Simulation summary

1. ScIr2Ga2 (space group I4/mmm): PBEsol+U+SOC density of states within about 0.2 eV of the Fermi level 0.564 states/eV per atom
2. ScCoFeGe2 (space group I-4m2): DFT-PBEsol density of states within about 0.2 eV of the Fermi level 0.612 states/eV per atom, shear modulus (Hill average) 67.41 GPa, Young's modulus (Hill average) 176.1 GPa, elastic constant C11 221.9 GPa, elastic constant C12 111.7 GPa, elastic constant C13 112.0 GPa
3. TaMo (space group Cmme): HSEsol density of states within about 0.2 eV of the Fermi level 0.572 states/eV per atom, mean Fermi velocity 6.626 10⁵ m/s
4. TiZr2 (space group I4/mmm), on the lattice of HfZr2: DFT-PBEsol density of states within about 0.2 eV of the Fermi level 1.817 states/eV per atom, mean Fermi velocity 2.618 10⁵ m/s, Drude plasma energy (mean over directions) 4.778 eV, Drude plasma energy (in the basal plane) 5.108 eV, Drude plasma energy (along c) 4.037 eV, resistivity times mean free path, ρλ (mean over directions) 7.238 10⁻¹⁶ Ω m²
5. BaSb (space group C2/m): DFT (LDA) density of states within about 0.2 eV of the Fermi level 0.275 states/eV per atom, mean Fermi velocity 2.866 10⁵ m/s
6. PdNi2Sn (space group P4/mmm): DFT (LDA) (remark: doubtful: the average over energy may be far from the value at the Fermi level itself, and can even change the other way) density of states within about 0.2 eV of the Fermi level 0.555 states/eV per atom
7. MgSe2 (space group I4/mcm): WC density of states within about 0.2 eV of the Fermi level 0.098 states/eV per atom
8. ZrMo2SiC4 (space group P3m1), +0.5% (10-10) biaxial strain: TPSS density of states within about 0.2 eV of the Fermi level 0.336 states/eV per atom
9. MoN (space group P-62m): DFT (LDA) density of states within about 0.2 eV of the Fermi level 0.842 states/eV per atom
10. ZnSc3Ru2 (space group P4/mmm): revTPSS density of states within about 0.2 eV of the Fermi level 0.635 states/eV per atom
11. CaLaN4 (space group C2), fixed SrLaN4 cell: DFT-HSE06 density of states within about 0.2 eV of the Fermi level 0.376 states/eV per atom
12. TaMoRhPt (space group Pmmm): DFT-r2SCAN density of states within about 0.2 eV of the Fermi level 0.468 states/eV per atom, mean Fermi velocity 6.589 10⁵ m/s
13. Ga2Al3N3P2 (space group R3m), P = 5 GPa: DFT-HSE06 density of states within about 0.2 eV of the Fermi level 0.036 states/eV per atom
14. TaNbCS2 (space group C2/m), fixed TaNbCSe2 cell: rVV10 density of states within about 0.2 eV of the Fermi level 0.309 states/eV per atom
15. Zr3TiBi2P2 (space group P3m1): DFT-PBEsol density of states within about 0.2 eV of the Fermi level 0.328 states/eV per atom
16. Hf4N (space group Cmmm), on the lattice of Ti4N: HSE12s density of states within about 0.2 eV of the Fermi level 0.318 states/eV per atom
17. Nb2TaMo (space group C2/m), on the lattice of Nb2WMo: SG4 density of states within about 0.2 eV of the Fermi level 1.103 states/eV per atom, mean Fermi velocity 5.480 10⁵ m/s
18. L12 Mn3Ge (space group Pm-3m), -1.2% uniaxial strain along [001]: r2SCAN+SOC density of states within about 0.2 eV of the Fermi level 0.608 states/eV per atom, largest spin moment on one atom 3.184 μB, largest orbital moment on one atom, in size 0.003 μB; vs experiment: unstrained Mn3Ge (Pm-3m): ordered moment 0.87 μB (powder, for Mn, saturation magnetisation per Mn)
19. Cu5Ga (space group Cmmm), +2% (001) biaxial strain: DFT-PBEsol density of states within about 0.2 eV of the Fermi level 0.333 states/eV per atom, mean in-plane stress, positive in tension 2.447 GPa
20. CaCu2Sn2 (space group C2/m), uniaxial [001] strain of -1%: r2SCAN+D3(BJ) density of states within about 0.2 eV of the Fermi level 0.353 states/eV per atom, energy relative to the unstrained cell 0.699 meV/atom, uniaxial stress, positive in tension -1.021 GPa
21. H-phase Ti2AlN, +3.38% [0001]/[11-20] shear strain: DFT-r2SCAN density of states within about 0.2 eV of the Fermi level 0.446 states/eV per atom, energy relative to the unstrained cell 6.472 meV/atom, shear stress 4.690 GPa
22. Ge5Si2C (space group P3m1), +1.5% uniaxial strain along [11-20]: WC density of states within about 0.2 eV of the Fermi level 0.082 states/eV per atom
23. Mo4Pt (space group R-3m): r2SCAN+SOC density of states within about 0.2 eV of the Fermi level 0.754 states/eV per atom
24. Mn3ZnN antiperovskite: DFT-PBEsol density of states within about 0.2 eV of the Fermi level 0.779 states/eV per atom, spin polarisation near the Fermi level -16.04 %, largest spin moment on one atom 1.191 μB; vs experiment: ordered moment 0.617 μB (cubic, for Mn, 4.2 K, Mn I site)